Simulation summary

crystal, symmetry, system, experiment, method, volume [Å³ per atom]
NiCu₂, "Cmcm, #63", -, -, PET-OMat-S (machine-learned potential), 11.4
CoGe2, Cmce, +0.75% biaxial strain in the (001) plane, -, HSE06, 14.0
beta-HfMo2O8, C2/c, +1% biaxial strain in the (001) plane, -, PET-OMAD-S (machine-learned potential), 12.9
K₂MgGeSe₄, "I4̄2m, #121", +3.6% biaxial strain in the (110) plane, -, LDA, 26.2
B19 VPt, -, -0.8% uniaxial strain along [010], unstrained VPt (P4/mmm): volume = 14.08 Å³/atom (diffraction), PBEsol, 13.7
InAlSn₂, "P4/mmm, #123", -, -, BEEF-vdW, 26.1
Al3BP4, Pmm2, -, -, PBEsol, 18.0
Ba₂SSe, "R3̄m, #166", -, -, r²SCAN, 34.8
Cs₂PdCuCl₆, "I4/mmm, #139", -, -, HISS, 26.4
Fe₂Pd₂Al, "R3̄m, #166", -, -, EAM (force field), 13.5
chalcopyrite CuAlSe2, I-42d, -, volume = 21.54 Å³/atom (diffraction), PBEsol, 21.3
V2Se, P4/nmm, -, -, HSE06+D3(BJ), 14.2
Mg₂BiSbO₆, "R3̄, #148", -, -, SCAN+rVV10, 12.5
InBiOTe, "Cmme, #67", at 1.5 GPa, -, PBEsol, 23.3
ScFe4Au, F-43m, -, -, HISS, 14.9
AlSb, "P4₂/mnm, #136", -, AlSb (F-43m): volume = 28.86 Å³/atom (diffraction), HSE06, 30.9
B₂Cl₃I₃, "Pm, #6", -, -, r2SCAN+D3(BJ), 34.1
MgPd₅As, "P4/mmm, #123", -, -, AM05, 15.5
Ti3Si2, P4/mbm, -, -, BEEF-vdW, 15.2
Ti₆TaMoGe₄, "C2/m, #12", -, -, HSE12s+SOC, 15.6
NbIrSi₂, "Pmc2₁, #26", -, -, r²SCAN, 14.5
rhombohedral KNbO3, R3m, -2% biaxial strain in the (11-20) plane, unstrained KNbO3 (P4mm): volume = 12.98 Å³/atom (diffraction), PET-OMat-S (machine-learned potential), 13.3
Pb₃HgSe₃Te, "R3m, #160", -, -, HSEsol, 27.9
InGa₃O₆, "Cm, #8", -, -, SOGGA, 11.4
YScN₂, "Pmmn, #59", +1.5% biaxial strain in the (001) plane, -, N12, 12.9
LaInS₂, "Pmma, #51", -, -, r2SCAN+SOC, 25.5
Cd2MgSeTe2, C2, -, -, PET-OMAD-S (machine-learned potential), 27.1
Fe₃Ge, "Pm3̄m, #221", +0.8% biaxial strain in the (001) plane, unstrained Fe3Ge (P63/mmc): volume = 12.21 Å³/atom (diffraction), SevenNet-l3i5 (machine-learned potential), 12.3
LaAlPAs, P-4m2, -, -, PBEsol, 28.3
Cs₂RhF₅, "P4/mmm, #123", -, -, HSEsol, 21.3
Ag₄I₃Cl, "Pm3̄m, #221", -, -, LDA, 24.4
orthorhombic LaInO3, Pnma, -0.75% uniaxial strain along [100], "unstrained LaInO3 (Pnma): volume = 13.97 Å³/atom (295 K, diffraction)", PET-MAD-S 1.6 (machine-learned potential), 14.0